First-principles data

## PbTe (P63/mmc), -3% biaxial strain in the (0001) plane
GFN1-xTB (tight binding) results
strain energy per atom: 13.08 meV/atom
half-trace of the in-plane stress tensor (compression negative): -2.348 GPa

## LuGaN$_2$ (R$\bar{3}$m)
PET-MAD-S 1.6 (machine-learned potential) results
volume: 11.3 Å³/atom

## YScAl$_2$N$_4$ (R$\bar{3}$m)
PET-OMAD-S+D3(BJ) (machine-learned potential) results
shear modulus (VRH average): 141.9 GPa
VRH Young's modulus: 349.5 GPa
c$_{11}$: 424.9 GPa
c$_{12}$: 141.6 GPa
c$_{13}$: 84.10 GPa
c$_{33}$: 479.5 GPa

## yttrium sesquioxide (Y$_2$O$_3$) (P2$_1$/m)
DFT (PBE) results
K$_0$: 136 GPa
lab value: Y2O3 (Ia-3): bulk modulus 148.9 GPa (polycrystal, 99.7% dense, ultrasonic)

## zinc-blende Si$_{0.5}$Ge$_{0.5}$
GFN1-xTB (tight binding) results
ΔE (vs. Cm phase): 13.54 meV/atom

## PtNiGe$_3$ (P3m1)
DFT (PBEsol) results
ρλ along the c-axis: 10.48 10⁻¹⁶ Ω m²

## BaCdNi$_4$O$_8$ (Imm2)
PBE+U results
E$_{form}$: -1.23 eV per atom

## FeCoPd (P3m1), +2% uniaxial strain along [0001]
MACE-MPA-0 (machine-learned potential) results
strain energy per atom: 3.965 meV/atom
σ (uniaxial, tension positive): 4.772 GPa

## BaPbRu$_2$O$_6$ (P4/mmm)
r2SCAN meta-GGA results
remark: doubtful
net magnetic moment μ: 0.42 μB per atom

## Mg$_2$CdIn$_2$SiO$_8$ (Cm), under biaxial strain of +1.6% in the (001) plane
r2SCAN meta-GGA results
longest Si bond length in the first coordination shell: 1.814 Å
relative change in the (001) interplanar spacing: -1.840 %

## VSnS$_4$ (C2/m), uniaxially strained by +1.6% along [001]
DFT-LDA results
D(E) averaged from about 0.2 eV below to about 0.2 eV above E$_F$: 0.570 states/eV per atom
max. atomic spin moment m$_s$: 0.000 μB
spin polarization ratio near the Fermi energy: 23.31 %
strain energy per atom: 2.004 meV/atom
σ (uniaxial, tension positive): 2.054 GPa

## Ga$_4$Al$_2$N$_5$P (P3m1)
LAK results
D(E) averaged from about 0.4 eV below to about 0.4 eV above E$_F$: 0.033 states/eV per atom

## LiAgGa$_2$Si$_2$ (P$\bar{3}$m1)
SCAN results
D(E) averaged from about 0.2 eV below to about 0.2 eV above E$_F$: 0.179 states/eV per atom

## zinc telluride (ZnTe)
LAK results
volume: 30.2 Å³/atom
lab value: volume 28.22 Å³/atom (diffraction)

## ordered Ge$_{0.5}$Si$_{0.5}$O$_2$ (C2), under biaxial strain of -0.8% in the (001) plane
DFT-LDA results
longest Si bond length in the first coordination shell: 1.628 Å
relative change in the (001) interplanar spacing: 0.257 %

## B2 ruthenium monoaluminide
DFT-LDA results
D(E) averaged from about 0.2 eV below to about 0.2 eV above E$_F$: 0.757 states/eV per atom
mean magnitude of the group velocity on the Fermi surface: 5.803 10⁵ m/s

## ordered Mg$_{0.375}$Cd$_{0.125}$Zn$_{0.5}$O (Pm)
PBEsol+D3(BJ) results
calculated direct band gap: 0.856 eV

## Ta$_3$Nb$_4$VN$_8$ (Cm), under biaxial strain of -2.4% in the (001) plane
DFT (PBEsol) results
volume: 10.0 Å³/atom

## SnCSi$_6$ (P$\bar{4}$2m), uniaxially strained by +1.5% along [001]
DFT (PBE) results
volume: 19.1 Å³/atom

## titanium monosilicide (TiSi) (Cmmm)
DFT-LDA results
volume: 13.8 Å³/atom

## ZrSi2O6 (C222), +1.2% biaxial strain in the (001) plane
DFT-LDA results
electron effective mass: 0.59 m_e

## Hg$_3$S$_2$Se (P3m1)
Stillinger-Weber (force field) results
wavenumber of the lowest-lying optical phonon at the Brillouin zone centre (negative if imaginary): 42.12 cm⁻¹

## rock-salt hafnium(IV) carbide
optB88-vdW results
volume: 12.5 Å³/atom

## Li3Ag3H5Br (P3m1)
DFT (PBEsol) results
D(E) averaged from about 0.4 eV below to about 0.4 eV above E$_F$: 0.076 states/eV per atom

## ordered K$_{0.5}$Li$_{0.5}$AuS (Amm2), under biaxial strain of -0.8% in the (001) plane
r²SCAN+D3(BJ)-ATM results
remark: without LO-TO splitting
maximum zone-center phonon frequency (no LO-TO splitting): 340 cm⁻¹

## BaAl2HfO6 (P4/mmm), on the lattice of SrAl2HfO6
GW (G0W0@PBE) results
calculated band gap: 3.58 eV

## In2GaAlP2As2 (Cm)
DFT (PBE) results
total energy minus that of the Pm configuration in which 62% of pairs are unlike: 5.818 meV/atom

## KYSn2O6 (Amm2), at 7.5 GPa
DFT-LDA results
calculated band gap: 1.92 eV

## EuAg$_2$Ga (Pnma)
PBE+U results
volume: 22.9 Å³/atom

## InGaAlSb$_3$ (P3m1)
PET-MAD-S 1.6 (machine-learned potential) results
remark: without LO-TO splitting
maximum zone-center phonon frequency (no LO-TO splitting): 313 cm⁻¹

## TeMoO$_6$ (P4/mmm), 5 GPa
DFT (PBEsol) results
volume: 13.1 Å³/atom

## HfTaV$_4$N$_6$ (P3m1), under biaxial strain of -1.6% in the (10$\bar{1}$0) plane
r2SCAN meta-GGA results
c lattice constant: 14.39 Å
mass per unit volume: 9.448 g cm⁻³
mean distance to the closest neighbouring atom: 2.066 Å
shortest V nearest-neighbour distance: 1.972 Å
longest V bond length in the first coordination shell: 2.332 Å
relative change in the (10$\bar{1}$0) interplanar spacing: 3.434 %